Simulation summary

tetragonal Al$_{2}$PAs in P-4m2, #115; LDA; V/N: 21.2 A^3/atom
HgTe in F-43m, +1.6% uniaxial strain along [110]; MACE-MPA-0 (machine-learned potential); V/N: 37.3 A^3/atom; vs experiment: unstrained HgTe (F-43m): volume 34.01 Å³/atom (diffraction)
rhombohedral Zn$_{3}$Cd$_{2}$S$_{3}$Se$_{2}$ in R3m, #160; Stillinger-Weber (force field); elastic stiffness constant C$_{44}$: 31.32 GPa
Mo4S3Te5 in Cm, -1.2% uniaxial strain along [010]; r2SCAN+rVV10; cell parameter a: 28.31 Å; b-axis length: 3.358 Å; c lattice constant: 5.885 Å; crystal density: 6.747 g/cm3; mean NN distance: 2.532 Å; shortest Te–neighbor distance in the first coordination shell: 2.695 Å
tetragonal Zr$_{3}$HfO$_{8}$ in P-42m, #111; SevenNet-l3i5 (machine-learned potential); formation energy from the elements: -3.35 eV atom⁻¹
orthorhombic ZrHf$_{3}$O$_{8}$ in Amm2, #38, strained +5.4% in shear between [010] and [100]; PBE; mean NN distance: 2.072 Å; shortest O–neighbor distance in the first coordination shell: 2.069 Å; longest O bond length in the first coordination shell: 2.079 Å
orthorhombic Pt$_{4}$GeSi$_{3}$ in Pmn2$_{1}$, #31; PBEsol; formation energy from the elements: -0.67 eV atom⁻¹
monoclinic Mo$_{4}$SSe$_{7}$ in Cm, #8; LDA; harmonic average of the effective mass of holes over crystal directions: 0.848 m0
tetragonal gallium antimonide (GaSb) in P4/mmm, #123, pressurized to 1.5 GPa; PET-OMAD-S (machine-learned potential); V/N: 22.2 A^3/atom
zinc oxide (ZnO), freestanding sheet, biaxially strained in plane by +0.75%; MACE-MPA-0 (machine-learned potential); elastic strain energy: 2.235 meV per atom; mean in-plane stress (σ$_{xx}$ + σ$_{yy}$)/2 (negative in compression): 1.135 N/m
orthorhombic NiReP in Pnma, #62, lattice parameters set to MnNiP values; PBE; mean NN distance: 2.266 Å; mean distance between the rhenium site and the 13 closest atoms: 2.647 Å
tetragonal In$_{3}$Ag in I4/mmm, #139, (001)-plane biaxial strain: +2%; PBEsol; perpendicular strain ε$_{⊥}$ along the (001) normal: -1.524 %
B2 FeCo, (001)-plane biaxial strain: -2%; PBEsol; crystal density: 8.827 g/cm3; mean NN distance: 2.413 Å; shortest Fe–neighbor distance in the first coordination shell: 2.413 Å; longest Fe bond length in the first coordination shell: 2.413 Å; perpendicular strain ε$_{⊥}$ along the (001) normal: 2.521 %; vs experiment: unstrained FeCo (wairauite, Pm-3m): density 8.2 g/cm³
tetragonal NiLa$_{2}$GeO$_{6}$ in P4/mmm, #123; PET-OMat-S (machine-learned potential); V/N: 11.9 A^3/atom
monoclinic manganese phosphorus trisulfide (MnPS$_{3}$) in C2/m, #12; HSE06; calculated E$_{g}$^dir: 2.859 eV; maximum local spin moment: 4.443 μ_B; vs experiment: band gap 3.0 eV, ordered moment 4.43 μB (for Mn, by neutron diffraction)
cubic PbMn$_{7}$O$_{12}$; PBE+U; cell parameter a: 7.556 Å
trigonal Zn$_{2}$CaP$_{2}$ in P-3m1, #164, biaxially strained by +2% in the (0001) plane, cell otherwise fixed; PBEsol (remark: doubtful); ε$_{s}$: 20.3
orthorhombic TiHfSi$_{2}$ in Pmc2$_{1}$, #26, biaxially strained by +2% in the (001) plane, cell otherwise fixed; PBE; mean NN distance: 2.578 Å; shortest Ti–neighbor distance in the first coordination shell: 2.681 Å; longest Ti bond length in the first coordination shell: 2.835 Å
Ca4PTaS8 in C2/m; PBE0; calculated E$_{g}$^dir: 0.926 eV
PtNi6 in C2/m, spins ferromagnetic; PW91; magnetic moment per atom: 0.58 μ_B/atom
ilmenite-type magnesium titanate, under uniaxial strain of -1% in the [11-20] direction; PET-OMat-S (machine-learned potential); elastic strain energy: 0.797 meV per atom; uniaxial stress (+ tensile, − compressive): -2.379 GPa
Ba3Ti2O7 in Fmm2; PBEsol (remark: doubtful); harmonic average of the effective mass of holes over crystal directions: 1.347 m0
Ir3Co in Cmmm, +0.75% biaxial strain in the (001) plane; PET-OMat-S (machine-learned potential); V/N: 13.9 A^3/atom
trigonal GeSi$_{5}$ in P3m1, #156; PET-OMat-S (machine-learned potential) (remark: without LO-TO splitting); top zone-centre optical mode: 493 cm^-1
MnTe2O6 in P21/c; PBE+U; V/N: 15.4 A^3/atom
tetragonal niobium phosphide (NbP) in I4$_{1}$md, #109, biaxially strained by -3% in the (001) plane, cell otherwise fixed; HSE06; calculated E$_{g}$: 0.00 eV; vs experiment: unstrained NbP (non-centrosymmetric tetragonal, I41md): band gap 0 eV (metallic, no gap)
Sc4Fe2InAl in Pmmm; LAK; density of electronic states g(E) within roughly 0.2 eV on either side of the Fermi level: 0.320 states/eV per atom
tetragonal Zr$_{2}$BiLiO$_{6}$ in P4/mmm, #123; PBE (remark: without LO-TO splitting); top zone-centre optical mode: 752 cm^-1
orthorhombic VW$_{3}$S$_{8}$ in Pmm2, #25, strained +3.6% in shear between [001] and [100]; PBE+D3(BJ); mean NN distance: 2.370 Å; shortest V–neighbor distance in the first coordination shell: 2.328 Å; longest V bond length in the first coordination shell: 2.363 Å
Na9Ga4 in Cmcm; r2SCAN; V/N: 25.8 A^3/atom
kesterite CZTSe, (001)-plane biaxial strain: -1.5%; r2SCAN; elastic strain energy: 2.586 meV per atom; direction-averaged in-plane stress σ$_{ip}$ (positive for tension): -1.160 GPa
orthorhombic GaAg$_{2}$Eu in Pnma, #62; PBE+U; cell parameter a: 8.111 Å; b-axis length: 7.486 Å; c lattice constant: 6.022 Å